First-principles data

wurtzite ZnO (P63mc), +2% uniaxial strain along [1-100], other dimensions held | PW91 (remark: without LO-TO splitting) | top zone-centre optical mode: 512 1/cm; vs expt.: unstrained ZnO (P63mc): highest zone-centre phonon 551.7 cm⁻¹ (single crystal, 10 K, inelastic neutron scattering)
tetragonal BaPbHf₂O₆ (P4/mmm, #123) | r2SCAN meta-GGA | V/N: 14.3 Å^3/atom